AgNiAl3 [P3m1, No. 156]; PBEsol; electrical resistivity at 300 K: 6.3 μΩ-cm
TiNbN [P3m1, No. 156]; RPBE; formation energy: -1.00 eV per atom
fluorite-type PtGa2; PW91; density of electronic states g(E) within roughly 0.2 eV on either side of the Fermi level: 0.440 states/eV per atom; mean Fermi speed: 9.312 10⁵ m/s
Au2SnIn [P3m1, No. 156]; PBEsol; volume: 23.2 Å^3/atom
Ti2TaC3 [P-3m1, No. 164]; optB86b-vdW; formation energy: -0.92 eV per atom
LiInO2 [I41/amd, No. 141], +2% biaxial strain in the (001) plane; PET-OMAD-S (machine-learned potential); volume: 11.1 Å^3/atom
β1-Ni3Si, +1.6% uniaxial strain along [111], other dimensions held; PBEsol (remark: doubtful); density of electronic states g(E) within roughly 0.2 eV on either side of the Fermi level: 0.466 states/eV per atom
CdTe, at 4 GPa; HSE06; computed smallest direct gap: 1.847 eV [experiment: CdTe (zinc blende, F-43m) at ambient pressure: band gap 1.47 eV (298 K)]
VZn3 [Pm-3m, No. 221], at 4 GPa; PBEsol (remark: without LO-TO splitting); highest Γ-point phonon frequency: 292 cm-1
alpha-Li2O; PBEsol; hole effective mass m_h* harmonically averaged over directions: 1.333 m_0
SnZn2O3 [I4/mmm, No. 139]; r2SCAN; volume: 12.3 Å^3/atom
PdAuSnSb [P3m1]; PW91; volume: 22.5 Å^3/atom
matlockite-type BaFI; PBEsol; volume: 28.0 Å^3/atom [experiment: volume 28.74 Å³/atom (diffraction)]
GaAl2P3 [I-4m2], -0.8% uniaxial strain along [001]; r²SCAN+D3(BJ); hole effective mass m_h* harmonically averaged over directions: 0.403 m_0; strain energy per atom: 0.402 meV/atom; longitudinal stress in uniaxial tension (+) or compression (−): -0.758 GPa
antifluorite Na2S [Fm-3m, No. 225], +3% biaxial strain in the (110) plane, other dimensions held; MACE-MPA-0 (machine-learned potential); strain energy per atom: 9.578 meV/atom; average in-plane stress (tensile positive): 2.026 GPa
VW2MoC4 [Pmm2, No. 25]; PBEsol; formation energy: -0.22 eV per atom
ordered Sc0.5Al0.5N [P-4m2, No. 115]; PBE; formation energy: -1.39 eV per atom
B2 ZrRu [Pm-3m], +3% biaxial strain in the (001) plane; PBEsol; theoretical density: 9.091 g/cm³; average nearest-neighbour interatomic distance: 2.838 angstrom; shortest bond length from Zr to its first coordination sphere: 2.838 angstrom; largest Zr–ligand distance in the first coordination shell: 2.838 angstrom; relative change in the (001) interplanar spacing: -1.917 %
Ga3P2N [P3m1, No. 156]; PET-OMAD-S (machine-learned potential); volume: 17.0 Å^3/atom
AlB2-type ZrB2 [P6/mmm]; PBEsol; volume: 10.1 Å^3/atom [experiment: volume 10.18 Å³/atom (diffraction)]
YS [Fm-3m], on the lattice of YSe; PBE; density of electronic states g(E) within roughly 0.2 eV on either side of the Fermi level: 0.548 states/eV per atom; mean Fermi speed: 7.424 10⁵ m/s; Hill shear modulus: 28.47 GPa; VRH Young's modulus: 72.04 GPa; elastic stiffness constant C11: 119.5 GPa; elastic stiffness constant C12: 16.92 GPa [experiment: YS (Fm-3m): shear modulus 48.9 GPa (from the elastic constants, on a single crystal); unstrained YS (Fm-3m): Young's modulus 125.5 GPa (single crystal, isotropic average of ultrasonic single-crystal elastic constants), C11 250 GPa, C12 20 GPa]
PbF2 [Fm-3m, No. 225], at 15 GPa; PET-OMAD-S (machine-learned potential); volume: 14.8 Å^3/atom [experiment: PbF2 (Fm-3m) at ambient pressure: volume 18.02 Å³/atom (diffraction)]
vacancy-ordered double perovskite Cs2SnCl6, at 6 GPa; PBEsol (remark: doubtful); hole effective mass m_h* harmonically averaged over directions: 1.010 m_0
ZnTe [F-43m], +3% uniaxial strain along [111], other dimensions held; GLLB-SC; hole effective mass m_h* harmonically averaged over directions: 0.213 m_0 [experiment: unstrained ZnTe (zincblende, F-43m): hole mass 0.68 m_e (300 K)]
MgGeN2 [R3m, No. 160], +1.5% biaxial strain in the (0001) plane; PBEsol; cell parameter a: 3.248 angstrom; unit-cell parameter c: 16.11 angstrom; theoretical density: 4.231 g/cm³; average nearest-neighbour interatomic distance: 1.888 angstrom; relative change in the (0001) interplanar spacing: -0.587 % [experiment: unstrained MgGeN2 (Pna21): density 4.41 g/cm³ (X-ray density, X-ray powder diffraction)]
NiAs-type NiTe; PET-OMat-S (machine-learned potential); lowest q = 0 optical phonon frequency ν_opt (minus sign if imaginary): 97.26 cm-1
γ-TiAl; PBEsol; volume: 15.8 Å^3/atom
cubic Nb3Sn; MS2; density of electronic states g(E) within roughly 0.4 eV on either side of the Fermi level: 1.138 states/eV per atom
AlB2-type VB2, at 10 GPa; r2SCAN; phonon-limited in-plane resistivity ρ_ab at room temperature: 7.929 μΩ-cm; ρ_ph(300 K) along c: 5.610 μΩ-cm; dimensionless electron–phonon coupling λ_el-ph: 0.303; mean free path of electrons at room temperature: 10.78 nm [experiment: VB2 (P6/mmm) at ambient pressure: resistivity 13 μΩ cm, resistivity 16 μΩ cm]
Sc3SnC [Pm-3m]; PET-OMAD-S (machine-learned potential) (remark: without LO-TO splitting); highest Γ-point phonon frequency: 506 cm-1
HfSiC2 [P-4m2, No. 115], -1% uniaxial strain along [100]; PBEsol; volume: 12.9 Å^3/atom
BeAlNi2 [Fm-3m, No. 225]; PBEsol; volume: 10.3 Å^3/atom